DFT results

r²SCAN predicts that WMoC [I-4m2, no. 119] has a DOS near E_F (about ±0.4 eV) of 0.387 states/eV per atom. GGA-PBEsol predicts that Li substituting for Mg (site 1 of 2) in Mg4ZnO5 [C2/m] (25% Li) has a total magnetization of the cell of 1 μ_B and a highest spin moment of any atom of 0.271 μ_B. MACE-MPA-0 (machine-learned potential) gives SrCaCd4Sb4 [C2/m, no. 12] a Voigt–Reuss–Hill shear modulus of 13.29 GPa, a VRH-averaged elastic modulus E of 35.77 GPa, a highest Γ-point phonon frequency of the simulation cell of 138.5 1/cm, an enthalpy of mixing ΔH_mix from the P-3m1 end members CaCd2Sb2 and SrCd2Sb2 of 2.912 meV atom⁻¹, a Poisson's ratio from the Hill-averaged bulk and shear moduli of 0.346 and a longitudinal sound speed in the polycrystalline material of 3.122 km s⁻¹. GGA-PBEsol gives HfZnGa [P-62m, no. 189] a formation energy from the elements of -0.32 eV atom⁻¹. r²SCAN gives Sc6YGaN8 [P-1, no. 2] an average distance between Ga and its 6 nearest neighbours of 2.262 angstrom. r²SCAN predicts that the (010) surface of Hf2TaNbC4 [C2/m] (8.1 Å film) has a DOS near E_F (about ±0.2 eV) of 0.254 states/eV per atom. DFT-LDA gives a (100) thin film of TaW (thickness: approx. 11 Å) an electron work function of 4.31 eV. GGA-PBE gives YScInN3 [P3m1, no. 156] an incompressibility of 170 GPa. r²SCAN predicts that the point defect Va_Mo^0 (site 2 of 2) in TaWMo2P4 [Amm2, no. 38] (supercell of 24 atoms) has an avg. 1NN radial relaxation around the defect (+ outward, − inward) of -0.036 angstrom and a maximum host-atom displacement of 0.062 angstrom. GGA-PBEsol predicts that B3 AlP has a theoretical band-gap energy of 1.48 eV. As measured, AlP (F-43m) has a band gap of 2.45 eV (300 K, indirect absorption edge). rev-vdW-DF2 predicts that SnGeBi4Te8 [C2/m, no. 12] has a directionally averaged hole effective mass (harmonic mean) of 0.088 m_0. GGA-PBE gives the (11-20) surface of hcp Al [P63/mmc] (15.8 Å film) an average nearest-neighbor distance ⟨d_NN⟩ of 2.797 angstrom, an extent of the slab's atomic coordinates along the surface normal of 14.11 angstrom and a shortest interatomic distance of 2.757 angstrom. GGA-PBE predicts that VSe (10-10) [P6_3/mmc, no. 194] (6.3 Å thick film) has an electron work function of 4.45 eV. GGA-PBE gives VReSi4 (100) [C2/m, no. 12] (7.7 Å thick film) an electron work function of 4.36 eV. r2SCANh predicts that HfZrTi2O8 [P2] has a theoretical band-gap energy of 4.14 eV. DFT-LDA predicts that CaZrO3 [P3m1, no. 156] has an incompressibility of 158 GPa. As measured, CaZrO3 (Pnma) has a bulk modulus of 154 GPa.